According to r²SCAN, stannite-type InZn2CuS4 (+0.8% uniaxial strain parallel to [110]) (remark: without LO-TO splitting) has a highest phonon wavenumber at q = 0 (without LO–TO splitting) of 335 1/cm.

According to r²SCAN, Sn4MgSeTe4 (I4mm) (remark: without LO-TO splitting) has a highest phonon wavenumber at q = 0 (without LO–TO splitting) of 201 1/cm.

According to rVV10, Mo2TiTe6 (C2/m) (on the lattice of Zr2TiTe6) (remark: without LO-TO splitting) has a highest phonon wavenumber at q = 0 (without LO–TO splitting) of 243 1/cm.

According to PET-OMAD-S+D3(BJ) (machine-learned potential), C2HgN2S2 (C2/m) (at 1.5 GPa) (remark: without LO-TO splitting) has a highest phonon wavenumber at q = 0 (without LO–TO splitting) of 2090 1/cm. Measurements on C2HgN2S2 (C2/m) at ambient pressure find a highest zone-centre phonon of 2112 cm⁻¹ (Raman spectroscopy).

According to rVV10, hexagonal GeSb4Te7 (P-3m1) (+2.4% uniaxial strain along [1-100]) (remark: without LO-TO splitting) has a highest phonon wavenumber at q = 0 (without LO–TO splitting) of 155 1/cm.

At the GGA-PBEsol level, HfSe (P-6m2) (remark: without LO-TO splitting) shows a highest phonon wavenumber at q = 0 (without LO–TO splitting) of 218 1/cm.

At the LDA level, hydrogen (I4/mmm) (at a pressure of 2 GPa) (remark: without LO-TO splitting) shows a highest phonon wavenumber at q = 0 (without LO–TO splitting) of 4070 1/cm. In experiments on H2 (P63/mmc) at ambient pressure, the highest zone-centre phonon is 4150 cm⁻¹ (coherent Raman spectroscopy of the Q1(0) vibron).

At the GGA-PBEsol level, AlInPBi (Pmm2) (remark: without LO-TO splitting) shows a highest phonon wavenumber at q = 0 (without LO–TO splitting) of 355 1/cm.

At the PET-OMAD-S (machine-learned potential) level, Pt2Mo-type Ni2Mo ((001) in-plane biaxial strain of -1.5%) (remark: without LO-TO splitting) shows a highest phonon wavenumber at q = 0 (without LO–TO splitting) of 265 1/cm.

According to HSE, Mg3Hg2Se5 (I-4m2) (remark: without LO-TO splitting) has a highest phonon wavenumber at q = 0 (without LO–TO splitting) of 317 1/cm.

According to GGA-PBEsol, Zn4CsP3 (P4/mmm) (+2.4% uniaxial strain parallel to [001]) (remark: without LO-TO splitting) has a highest phonon wavenumber at q = 0 (without LO–TO splitting) of 318 1/cm.

According to HSEsol, ZnPdSr (P-6m2) (remark: without LO-TO splitting) has a highest phonon wavenumber at q = 0 (without LO–TO splitting) of 189 1/cm.

According to rVV10, HfTiS3Se (P3m1) (remark: without LO-TO splitting) has a highest phonon wavenumber at q = 0 (without LO–TO splitting) of 328 1/cm.

According to PET-OMat-S+D3(BJ) (machine-learned potential), AuSi2P3 (Imm2) (remark: without LO-TO splitting) has a highest phonon wavenumber at q = 0 (without LO–TO splitting) of 529 1/cm.

According to GGA-PBEsol, AlHfSe (P4/nmm) (remark: without LO-TO splitting) has a highest phonon wavenumber at q = 0 (without LO–TO splitting) of 403 1/cm.

According to HSE, PbHgCu2S4 (I-42m) (at a pressure of 3 GPa) (remark: without LO-TO splitting) has a highest phonon wavenumber at q = 0 (without LO–TO splitting) of 336 1/cm.

According to r²SCAN, Ni5Nb (Cmmm) (remark: without LO-TO splitting) has a highest phonon wavenumber at q = 0 (without LO–TO splitting) of 271 1/cm.

At the r²SCAN level, Hg2Zn2Se3Te (Cm) (on the lattice of Cd2Zn2Se3Te) (remark: without LO-TO splitting) shows a highest phonon wavenumber at q = 0 (without LO–TO splitting) of 213 1/cm.

According to optB88-vdW, ZrSn2Se6 (R-3) (remark: without LO-TO splitting) has a highest phonon wavenumber at q = 0 (without LO–TO splitting) of 224 1/cm.

At the HSE level, vanadium diboride (R-3m) (-0.8% uniaxial strain parallel to [0001]) (remark: without LO-TO splitting) shows a highest phonon wavenumber at q = 0 (without LO–TO splitting) of 998 1/cm.

According to GGA-PBEsol, B2AsSb (R3m) (cell parameters taken from B2PSb) (remark: without LO-TO splitting) has a highest phonon wavenumber at q = 0 (without LO–TO splitting) of 740 1/cm.

At the PET-OMat-S (machine-learned potential) level, InB5P6 (R3) (remark: without LO-TO splitting) shows a highest phonon wavenumber at q = 0 (without LO–TO splitting) of 752 1/cm.

At the GGA-PBEsol level, Li5PSe (P4/mmm) (cell parameters taken from Li5PS) (remark: without LO-TO splitting) shows a highest phonon wavenumber at q = 0 (without LO–TO splitting) of 495 1/cm.

According to MACE-MPA-0 (machine-learned potential), NbTa3As4S4 (Pm) (remark: without LO-TO splitting) has a highest phonon wavenumber at q = 0 (without LO–TO splitting) of 288 1/cm.

At the PET-OMat-S (machine-learned potential) level, ZnPd2Ni (Fm-3m) (remark: without LO-TO splitting) shows a highest phonon wavenumber at q = 0 (without LO–TO splitting) of 202 1/cm.

At the GGA-PBEsol level, MoAu5 (Cmmm) (remark: not the ground state; without LO-TO splitting) shows a highest phonon wavenumber at q = 0 (without LO–TO splitting) of 169 1/cm.

According to HSE, AlIn3N2PAs (P1) (-3% uniaxial strain along [001], other dimensions held) (remark: without LO-TO splitting) has a highest phonon wavenumber at q = 0 (without LO–TO splitting) of 691 1/cm.

At the vdW-DF-C09 level, GaRuMg (Pmmm) ((100) in-plane biaxial strain of +2.4%) (remark: without LO-TO splitting) shows a highest phonon wavenumber at q = 0 (without LO–TO splitting) of 300 1/cm.

According to SOGGA, As3BN4 (P-43m) (remark: without LO-TO splitting) has a highest phonon wavenumber at q = 0 (without LO–TO splitting) of 780 1/cm.

At the PET-OMAD-S (machine-learned potential) level, Ag2CuAsTe4 (I-4) (remark: without LO-TO splitting) shows a highest phonon wavenumber at q = 0 (without LO–TO splitting) of 195 1/cm.

According to r²SCAN+rVV10, PtSn2Zr2S10 (P-3m1) (remark: without LO-TO splitting) has a highest phonon wavenumber at q = 0 (without LO–TO splitting) of 366 1/cm.

At the r²SCAN level, orthorhombic BaSi2 (Pnma) (-1.6% biaxial strain in the (010) plane) (remark: without LO-TO splitting) shows a highest phonon wavenumber at q = 0 (without LO–TO splitting) of 510 1/cm. As measured, BaSi2 (orthorhombic, Pnma) has a highest zone-centre phonon of 486 cm⁻¹ (film, Raman microscopy).